First-principles data

* rhombohedral AuBiTeSe (R3m): PBE DOS within ~0.2 eV of E_F 0.307 states/eV per atom, mean Fermi velocity ⟨v_F⟩ 7.030 10⁵ m/s
* rhombohedral PbB2SnO6 (R-3): PW91 lowest ω_opt(Γ) (< 0 if imaginary) 83.35 1/cm
* BaSrZr2O6 (Pmm2): PBEsol lowest ω_opt(Γ) (< 0 if imaginary) 49.89 1/cm, mean electronic dielectric constant ε_∞ 4.761, directionally averaged long-wavelength refractive index 2.182
* orthorhombic YSc2In2N5 (Immm): rev-vdW-DF2 (remark: doubtful) directionally averaged hole effective mass (harmonic mean) 0.479 m₀
* dhcp Al (P63/mmc), +1% biaxial strain in the (0001) plane: PBEsol lowest ω_opt(Γ) (< 0 if imaginary) 87.65 1/cm
* HfZrTi2W8 (P3m1), -2.4% biaxial strain in the (0001) plane: r2SCAN DOS within ~0.4 eV of E_F 0.535 states/eV per atom, strain energy 26.01 meV per atom, half-trace of the in-plane stress tensor (compression negative) -10.03 GPa
* hexagonal AgAl (P-6m2), +2.4% biaxial strain in the (0001) plane, other dimensions held: EAM (force field) (remark: doubtful: it relaxed to a cell whose proportions differ from the given one's by over 8%) lowest ω_opt(Γ) (< 0 if imaginary) 56.64 1/cm
* alpha-Ti (P63/mmc), at 2 GPa: PBEsol (remark: doubtful: it includes the strain energy of another functional's geometry) H − H(P6/mmm) 17.02 meV per atom
* tetragonal GeSi9 (I-4): PBE calculated lowest direct bandgap 1.275 eV
* trigonal Te (P3121), +0.75% uniaxial strain along [11-20]: PBE+D3(BJ) atomic volume 31.9 Å3/atom; vs measured: unstrained Te (P3221): volume 33.77 Å³/atom (diffraction)
* orthorhombic LiPb (Amm2): PBEsol DOS within ~0.4 eV of E_F 0.378 states/eV per atom
* rhombohedral Ca2LaRuO6 (R-3): RPBE (remark: not the ground state) magnetization M 0.30 Bohr magnetons per atom